DFT results

Calculations on M'-type dysprosium tantalate with DFT (PBEsol) (remark: not the ground state) yield a unit-cell parameter a of 5.119 Å, a unit-cell edge length b of 5.434 Å, a lattice constant c of 5.302 Å, a crystallographic density Dx of 9.244 g/cc, an avg. NN distance rNN of 1.981 Å and a conventional-cell β of 96.99 degrees. Measurements on DyTaO4 (P2/c) find a = 5.129 Å (300 K, synchrotron powder XRD, on the paper's own axes). With PBE+D3(BJ), we obtain for CdCl2 [Fm-3m] a softest optical mode frequency at q = 0 (negative if unstable) of 94.10 cm⁻¹, an orientationally averaged electronic relative permittivity εr,∞ of 4.338, an orientationally averaged refractive index in the long-wavelength limit of 2.083 and a birefringence Δn (ne − no) of 0.000. Experimentally, CdCl2 (R-3m) has a refractive index of 1.714 (at 589 nm, least principal value).